Calculated properties

In experiments on Cu2MgSiS4 (Pmn21), the band gap is 3.2 eV (powder, UV/Vis/NIR diffuse reflectance). When wurtzite-stannite Cu2MgSiS4 is calculated with HSE06, the calculated energy band gap is 3.06 eV. In the lab, unstrained Ni2BaP2 (122 type, I4/mmm) shows a band gap of 0 eV (a metal, no gap). We ran HSE12 on Ni2BaP2 (I4/mmm, no. 139) (+3.6% biaxial strain in (001), no Poisson relaxation) (remark: doubtful: it relaxed to a cell whose proportions differ from the given one's by over 8%) and found that its calculated energy band gap is 0.00 eV. We ran MS2 on ordered InP0.25As0.25Sb0.5 (I-42m, no. 121) and found that its calculated energy band gap is 0.00 eV. When Cu3Mo (Pmmn, no. 59) (in the MoNi3 lattice) is calculated with PBEsol+DMFT, the calculated energy band gap is 0.00 eV. We ran HSE06 on BaCaMo4O8 (Amm2) (+1.2% uniaxial strain along [001]) and found that its calculated energy band gap is 0.00 eV. When YLaRbKTe4 (P2/m, no. 10) is calculated with evGW@r²SCAN, the calculated energy band gap is 2.83 eV. When ordered In0.25Ga0.25Al0.5Sb (Pmm2, no. 25) is calculated with B3PW91, the calculated energy band gap is 1.50 eV. In the lab, HfSe2 (1T octahedral layered, P-3m1) at ambient pressure shows a band gap of 1.13 eV. When 1T-HfSe2 (P-3m1) (at 1 GPa) is calculated with rVV10, the calculated energy band gap is 0.31 eV.